PbHf₂GeO₈ (Cmmm) was studied in PBEsol, where its V/N equals 12.0 Å³/atom.
NiY₂Mg (Cmmm) was studied in r²SCAN, where its V/N equals 23.5 Å³/atom.
Within r2SCAN-L, Ti5V3 (P4/mmm) is found to have a V/N of 15.7 Å³/atom.
WHfCS (P-6m2) was studied in PET-MAD-S 1.6 (machine-learned potential), where its V/N equals 13.9 Å³/atom.
Within MACE-MPA-0 (machine-learned potential), TaHf₃As (Pm-3m) is found to have a V/N of 23.3 Å³/atom.
Within r2SCAN+SOC, AgNa₂F₃ (Immm) is found to have a V/N of 13.2 Å³/atom.
PdB₂O₄ (C2/c) was studied in r²SCAN, where its V/N equals 8.8 Å³/atom. Experiment gives PdB2O4 (I-42d) a volume of 9.24 Å³/atom (diffraction).
MoTaSi₄C₆ (P3m1) was studied in rev-vdW-DF2, where its V/N equals 11.5 Å³/atom.
Cd₂Rb₂SSe₂ (C2/m) was studied in mBEEF, where its V/N equals 32.3 Å³/atom.
C (Fd-3m) (-3% biaxial strain in the (110) plane) was studied in LCBOP (force field), where its V/N equals 5.3 Å³/atom. As measured, unstrained C (Fd-3m) has a volume of 5.67 Å³/atom (diffraction).
TeBr₃ (Cm) (pressurized to 0.5 GPa) was studied in HSE06+D3, where its V/N equals 34.4 Å³/atom.
Zr₃MgO (Pm-3m) was studied in WC, where its V/N equals 18.0 Å³/atom.